Computed values

| Compound | Space group | Case | measured | Functional | Result |
|---|---|---|---|---|---|
| hcp gold | - | (11-20) biaxial strain, ε = +0.8% | unstrained Au (Fm-3m): band gap 0 eV (a metal, no gap) | PBE | calculated electronic band gap 0.00 eV |
| β-Si3N4 | P63/m | started as P63 | Si3N4 (amorphous): band gap 5.0 eV (approximate value) | LDA | calculated electronic band gap 4.14 eV |
| Ag₂I₃ | R-3c | at 8 gigapascals | - | AM05 | density of states within about 0.2 eV of the Fermi energy 0.710 states/eV per atom |
| Ta₃Se₂S₄ | - | atomically thin sheet | - | PBE | density of states within about 0.2 eV of the Fermi energy 0.766 states/eV per atom; average in-plane Young's modulus of the sheet 98.64 N/m |